Simulation summary

Fe2AlB2 MAB phase
functional: DFT-PBE
magnetic moment: 0.53 μB per atom
lab value: saturation moment per atom 0.48 μB (2 K, saturation magnetisation)

monoclinic SnC3O8 [C2/m]
functional: SCAN
remark: doubtful: it includes the strain energy of another functional's geometry
formation energy: 0.20 eV per atom

Cu2ZnSnSe4 [I-42m], -1.6% uniaxial strain along [100]
functional: DFT-r2SCAN
lattice constant c: 11.49 Å
density: 5.652 g/cm³
mean distance to the nearest neighbour: 2.435 Å
shortest distance from Se to its first shell of neighbours: 2.405 Å
longest distance from Se to its first shell of neighbours: 2.583 Å
mean transverse strain: 0.625 %
lab value: unstrained Cu2ZnSnSe4 (stannite, I-42m): a = 5.688, c = 11.341 Å (300 K), density 5.67 g/cm³ (298 K)

alpha-Na2IrO3, -1.5% biaxial strain in the (001) plane
functional: DFT-PBE
volume: 11.5 Å³ per atom

monoclinic Sn3GeO8 [C2/m], +3% biaxial strain in the (001) plane
functional: revTPSS
theoretical smallest direct gap: 0.750 eV

orthorhombic Zr4GeO10 [Immm]
functional: r2SCAN+D3(BJ)-ATM
theoretical band gap: 1.78 eV

LaMn4Zn8 [I4/mmm], on the lattice of LaMn4Al8
functional: PW91
density of states within about 0.4 eV of the Fermi level: 0.866 states/eV per atom
spin polarisation near the Fermi level: -38.08 %
largest spin moment on one atom: 2.748 μB

orthorhombic Pb4C3Ge [Amm2], -1% biaxial strain in the (010) plane
functional: rev-vdW-DF2
volume: 22.7 Å³ per atom